Calculated properties

DFT-PBEsol run on trigonal calcium silver gallium antimonide CaAgGaSb2 in P3m1, No. 156 finished: density of states N(E) averaged over approximately E_F ± 0.2 eV = 0.288 states/eV per atom
MACE-MPA-0 (machine-learned potential) run on hexagonal vanadium disilicide finished: isotropic shear modulus μ (Hill approximation) = 148.8 GPa, Hill-averaged Young's modulus = 365.7 GPa, C11 = 424.9 GPa, C12 = 97.03 GPa, C13 = 129.3 GPa, C33 = 467.5 GPa [experiment: shear modulus = 147.9 GPa (single crystal, Hill average of measured single-crystal elastic constants), Young's modulus = 331 GPa, C11 = 357.8 GPa (experimental value quoted from Chu et al. 1996), C12 = 50.6 GPa (experimental value quoted from Chu et al. 1996), C13 = 68.1 GPa (experimental value quoted from Chu et al. 1996), C33 = 422.3 GPa (experimental value quoted from Chu et al. 1996)]
MACE-MPA-0 (machine-learned potential) run on rhombohedral ordered LiTa0.5Nb0.5O3 in R-3, No. 148, under biaxial strain of +2.4% in the (0001) plane finished: energy difference ΔE with respect to the unstrained lattice = 9.389 meV atom⁻¹, average in-plane stress (σ_xx + σ_yy)/2 (tensile > 0) = 5.469 GPa
DFT-PBEsol run on trigonal ordered Mg0.25Zn0.75S in P3m1, No. 156, under biaxial strain of +1.5% in the (0001) plane finished: length of lattice vector a = 3.889 angstrom, cell parameter along the c axis = 12.47 angstrom, theoretical density = 3.546 g/cm^3, mean nearest-neighbour distance = 2.340 angstrom, shortest center-to-vertex distance in the Mg coordination polyhedron = 2.407 angstrom, largest Mg–ligand distance in the first coordination shell = 2.456 angstrom
RPBE run on cubic divanadium carbide (V2C) in Fd-3m, No. 227 finished: calculated band gap = 0.00 eV [experiment: VC0.5 (alloy, orthorhombic, Pbcn): band gap = 0 eV (a metal, no gap)]
PET-OMat-S (machine-learned potential) run on trigonal PbHfNSb in P3m1, No. 156 finished: C11 = 113.7 GPa, C12 = 74.58 GPa, C13 = 27.34 GPa, C33 = 86.68 GPa, C44 = 0.52 GPa
DFT-r2SCAN run on tetragonal thallium gallium fluoride TlGaF4 in I-4m2, No. 119 finished: volume = 17.3 Å3/atom
DFT-PBEsol run on orthorhombic Ti2Nb2CN3 in Pmmm, No. 47, uniaxial strain ∥ [010]: -1% finished: calculated band gap = 0.00 eV
SevenNet-l3i5 (machine-learned potential) run on WSiC2 in Pm finished: formation energy = 0.23 eV/atom
DFT-PBE run on tetragonal CuAsSe2 in P-4m2, No. 115 (remark: doubtful: it includes the strain energy of another functional's geometry) finished: formation energy = -0.01 eV/atom [experiment: CuAsSe2 (phase not stated): formation enthalpy = -73.8 kJ/mol (298 K, EMF)]
DFT-PBEsol run on orthorhombic Mn2PtNi5 intermetallic in Pmmm, No. 47, uniaxial strain ∥ [100]: +2% finished: length of lattice vector a = 3.648 angstrom, b-axis lattice constant = 3.568 angstrom, cell parameter along the c axis = 7.073 angstrom, theoretical density = 10.79 g/cm^3, mean nearest-neighbour distance = 2.485 angstrom, shortest center-to-vertex distance in the Pt coordination polyhedron = 2.551 angstrom
DFT-PBEsol run on monoclinic PdPtGeSi in Pm, No. 6, pressure: 5 GPa finished: length of lattice vector a = 5.632 angstrom, b-axis lattice constant = 3.538 angstrom, cell parameter along the c axis = 6.000 angstrom, theoretical density = 11.17 g/cm^3, mean nearest-neighbour distance = 2.446 angstrom, shortest center-to-vertex distance in the Ge coordination polyhedron = 2.468 angstrom
DFT-PBE run on cubic barium copper ruthenium oxide BaCu3Ru4O12 in Im-3, No. 204 finished: density of states N(E) averaged over approximately E_F ± 0.4 eV = 0.746 states/eV per atom, spin polarization near the Fermi level = 0.90 %, maximum site-projected spin moment = 0.516 μ_B
DFT-r2SCAN run on orthorhombic Hf3SiO8 in Immm, No. 71 finished: volume = 11.2 Å3/atom
HSE06@PBE run on zinc-blende ZnS in F-43m, at 1.5 GPa finished: calculated band gap = 3.24 eV [experiment: ZnS (β, F-43m) at ambient pressure: band gap = 3.6 eV (0 K)]
DFT-PBEsol run on Sr2HfTiO6 in Amm2, -4.5% uniaxial strain along [010] finished: length of lattice vector a = 7.993 angstrom, b-axis lattice constant = 5.439 angstrom, cell parameter along the c axis = 5.830 angstrom, theoretical density = 6.520 g/cm^3, mean nearest-neighbour distance = 2.068 angstrom, shortest center-to-vertex distance in the Sr coordination polyhedron = 2.663 angstrom